formula  symmetry  case  theory  volume [Å^3/atom]  measured
CaHfSb$_{2}$  R3m, No. 160  -  HSE12  28.4  -
chalcopyrite CuGaTe$_{2}$  -  +3% uniaxial strain along [100]  PET-OMat-S (machine-learned potential)  28.5  -
LuScO$_{2}$S  P4mm, No. 99  -  PET-OMat-S (machine-learned potential)  16.7  -
PbSnTe$_{2}$  R3m, No. 160  -1.2% uniaxial strain along [1-100]  HSE  34.8  -
Pd$_{5}$CdAs  P4/mmm, No. 123  -  PET-MAD-S 1.6 (machine-learned potential)  16.1  -
WVTiC$_{3}$  P$\bar{6}$, No. 174  -  PET-OMat-S (machine-learned potential)  10.1  -
Mg$_{2}$Zn$_{2}$S$_{3}$Se  P3m1, No. 156  +2% uniaxial strain along [11-20]  PET-OMat-S (machine-learned potential)  22.7  -
MgZnSeS  P1, No. 1  -1.2% biaxial strain in the (001) plane  GGA-PBEsol  21.6  -
MgZr$_{3}$Ti$_{2}$  P4/mmm, No. 123  -  r²SCAN-L  21.2  -
InAl$_{3}$As$_{2}$Sb$_{2}$  R3m, No. 160  +3% biaxial strain in the (0001) plane  PET-OMAD-S (machine-learned potential)  28.5  -
Pb$_{2}$TaO$_{4}$  I4/mmm, No. 139  at 2 GPa  TM  15.0  -
Sn$_{3}$SeTe$_{2}$  C2/m, No. 12  -  HISS  31.2  -
scheelite-type CaSeO$_{4}$  -  -  GGA-PBEsol  12.3  -
HfTi$_{3}$Ta$_{4}$Ge$_{4}$  I4mm, No. 107  -  r²SCAN+SOC  17.3  -
Hg2Cu3S5  R3m  -  GGA-PBEsol  19.6  -
ZnSe  P42/mnm  -  GGA-PBEsol  23.5  ZnSe (F-43m): volume 22.55 Å³/atom (diffraction)